{"compound": "SiGe", "space_group": "No. 156", "system": "+3% biaxial strain in the (11-20) plane", "method": "GFN1-xTB (tight binding)", "atomic volume [Å³ per atom]": 24.1}
{"compound": "Mo3TaS8", "space_group": "P-6m2", "method": "GFN1-xTB (tight binding)", "remark": "doubtful: it relaxed to a cell whose proportions differ from the given one's by over 8%", "C33 [GPa]": 86.72, "C44 [GPa]": 6.44, "ν (Hill average)": 0.314}
{"compound": "SnS2", "space_group": "No. 122", "experiment": "SnS2 (CdI2 type, P-3m1): smallest direct gap 2.88 eV (single crystal, forbidden direct transitions, optical absorption)", "method": "GW (G0W0 from LDA)", "calculated smallest direct gap [eV]": 3.035}
{"compound": "ScTaP2", "space_group": "P-3m1", "system": "+2% biaxial strain in the (0001) plane", "method": "DFT-PBEsol", "strain perpendicular to the (0001) plane [%]": -1.651}
{"compound": "Si3CGe2", "space_group": "No. 156", "system": "+2.25% biaxial strain in the (0001) plane, other dimensions held", "method": "DFT-PBEsol", "ΔE vs. the undeformed cell [meV/atom]": 10.08, "avg. in-plane stress (+ = tension) [GPa]": 4.209}
{"compound": "Cd3MgZnSeTe4", "space_group": "C222", "method": "DFT-PBE", "harmonic average of the effective mass of holes over crystal directions [m₀]": 0.205}
{"compound": "GeSiO4", "space_group": "F-43m", "system": "on the lattice of ZrSiO4", "method": "hybrid DFT (HSE06)", "calculated E_g [eV]": 3.07}
{"compound": "ZnCdO2", "space_group": "No. 160", "method": "PET-OMat-S (machine-learned potential)", "atomic volume [Å³ per atom]": 14.6}
{"compound": "GaSc2YN4", "space_group": "No. 123", "method": "DFT-PBE", "harmonic average of the effective mass of holes over crystal directions [m₀]": 0.341, "Hill-averaged shear modulus G_H [GPa]": 119.3, "aggregate Young's modulus Y (VRH) [GPa]": 291.7, "C11 [GPa]": 331.9, "C12 [GPa]": 53.42}
{"compound": "InScN2", "space_group": "No. 166", "method": "HSEsol+SOC", "calculated E_g [eV]": 3.01}
{"compound": "corundum V2O3", "space_group": "No. 167", "system": "-3% biaxial strain in the (10-10) plane, other dimensions held", "method": "DFT-PBEsol", "mean distance to the closest neighbouring atom [Å]": 1.901, "shortest V–neighbor distance in the first coordination shell [Å]": 1.901, "d_max from V to its first coordination shell [Å]": 1.988}
{"compound": "InAgLa6", "space_group": "No. 187", "method": "DFT-PBEsol", "remark": "doubtful", "DOS near E_F (about ±0.2 eV) [states/eV per atom]": 1.223}
{"compound": "GeSi5C2", "space_group": "No. 160", "system": "+2% biaxial strain in the (0001) plane, other dimensions held", "method": "DFT-PBEsol", "mean distance to the closest neighbouring atom [Å]": 2.090, "shortest C–neighbor distance in the first coordination shell [Å]": 1.915, "d_max from C to its first coordination shell [Å]": 2.028}
{"compound": "SnAg3P7", "space_group": "No. 11", "method": "DFT (LDA)", "remark": "doubtful", "average electron effective mass [m₀]": 0.30}
{"compound": "SiTe3O", "space_group": "Cm", "method": "r2SCAN+rVV10", "DOS near E_F (about ±0.2 eV) [states/eV per atom]": 0.284}
{"compound": "ZrHfO4", "space_group": "No. 59", "method": "WC", "calculated E_g [eV]": 4.18}
{"compound": "Hf2SrBaO6", "space_group": "No. 123", "system": "-1.5% biaxial strain in the (001) plane", "method": "DFT-PBEsol", "atomic volume [Å³ per atom]": 13.7}
{"compound": "SnGeS2", "space_group": "No. 36", "method": "optB88-vdW", "atomic volume [Å³ per atom]": 24.3}
{"compound": "GeSi5", "space_group": "I-4m2", "system": "at 1 GPa", "method": "DFT-PBEsol", "unit-cell parameter a [Å]": 3.855, "unit-cell edge length c [Å]": 16.33, "crystallographic density D_x [g cm⁻³]": 2.915, "mean distance to the closest neighbouring atom [Å]": 2.354}
{"compound": "NiCoB2", "space_group": "No. 11", "system": "-2.4% uniaxial strain along [001]", "method": "DFT-PBEsol", "unit-cell parameter a [Å]": 3.898, "lattice constant b [Å]": 3.015, "unit-cell edge length c [Å]": 5.478, "crystallographic density D_x [g cm⁻³]": 7.573, "mean distance to the closest neighbouring atom [Å]": 1.938, "shortest Ni–neighbor distance in the first coordination shell [Å]": 2.069}
{"compound": "Al5InN5Sb", "space_group": "No. 156", "method": "MACE-MPA-0 (machine-learned potential)", "Hill-averaged shear modulus G_H [GPa]": 40.66, "aggregate Young's modulus Y (VRH) [GPa]": 108.2, "C11 [GPa]": 234.2, "C12 [GPa]": 96.19, "C13 [GPa]": 71.46, "C33 [GPa]": 105.4}
{"compound": "AlCuAgPt", "space_group": "No. 47", "system": "+1% biaxial strain in the (001) plane", "method": "SCAN", "DOS near E_F (about ±0.2 eV) [states/eV per atom]": 0.347, "mean Fermi speed [10⁵ m/s]": 7.381}
{"compound": "rutile HfO2", "space_group": "P42/mnm", "system": "+1.5% biaxial strain in the (001) plane", "experiment": "unstrained HfO2 (P21/c): highest zone-centre phonon 773 cm⁻¹ (Raman scattering)", "method": "DFT (LDA)", "remark": "without LO-TO splitting", "top zone-centre optical mode [cm⁻¹]": 794}
{"compound": "Li3K3PAs", "space_group": "No. 160", "method": "DFT-PBEsol", "ΔH_f [eV per atom]": -0.45}
{"compound": "GaMnPt2", "space_group": "No. 225", "method": "DFT-PBE", "calculated E_g [eV]": 0.00}
{"compound": "Al4TaC4", "space_group": "P-3m1", "method": "rev-vdW-DF2", "remark": "doubtful: it includes the strain energy of another functional's geometry", "ΔH_f [eV per atom]": -0.26}
{"compound": "Mn2Ca2SbAs2", "space_group": "No. 12", "method": "DFT-PBE", "net magnetic moment μ [μB per atom]": 0.00}
{"compound": "SnMgO2", "system": "sheet, on the lattice of SnCdO2", "method": "DFT-PBEsol", "remark": "doubtful", "conduction band minimum below the vacuum level [eV]": 2.04}
{"compound": "AlGa3P3As", "space_group": "No. 8", "system": "+3% biaxial strain in the (010) plane", "method": "HSE06@PBE", "calculated E_g [eV]": 1.79}
{"compound": "NbVO4", "space_group": "No. 119", "system": "-0.75% uniaxial strain along [001]", "method": "DFT-PBE", "calculated E_g [eV]": 0.00}
{"compound": "TiZrBr3Cl3", "space_group": "No. 157", "system": "+1% biaxial strain in the (0001) plane, other dimensions held", "method": "PBE+D3(BJ)", "calculated E_g [eV]": 0.00}
{"compound": "K2NiF4-type CoK2F4", "method": "DFT (r2SCAN)", "DOS near E_F (about ±0.2 eV) [states/eV per atom]": 0.567, "spin polarization ratio near the Fermi energy [%]": -100, "largest atomic spin magnetic moment [μ_B]": 2.682}